Sr$_{2}$Sb$_{2}$O$_{7}$ (space group Imma, #74)
functional: r²SCAN
incompressibility: 149 GPa

NaHo2Te3 (space group P3m1)
functional: r²SCAN
incompressibility: 40 GPa

Ge$_{9}$Si (space group Imm2, #44)
functional: r²SCAN
incompressibility: 74 GPa

Mg$_{2}$TaN$_{2}$ (space group R$\bar{3}$m, #166)
functional: r²SCAN+rVV10
incompressibility: 146 GPa

Cs2CdGeSe4 (space group I-42m)
functional: r²SCAN+rVV10
incompressibility: 24 GPa

Na$_{5}$Ca$_{2}$N (space group R$\bar{3}$m, #166)
functional: r²SCAN
incompressibility: 15 GPa

hexagonal Li$_{3}$P
functional: r²SCAN+rVV10
incompressibility: 42 GPa
measured: bulk modulus = 30 GPa (hexagonal Na3As-type, powder, 300 K, XRD pressure-volume data)

BeGa2GeN4 (space group I-4)
functional: r²SCAN+rVV10
incompressibility: 205 GPa

Y4CON2 (space group R-3m)
functional: PBEsol
incompressibility: 150 GPa

Na$_{4}$Fe$_{3}$NiAs$_{4}$ (space group P$\bar{4}$2m, #111)
functional: r²SCAN
incompressibility: 48 GPa

YGe$_{2}$ (space group Cmcm, #63)
functional: r²SCAN
incompressibility: 79 GPa

MgFe$_{2}$PtO$_{6}$ (space group R3, #146)
functional: r²SCAN+U
incompressibility: 195 GPa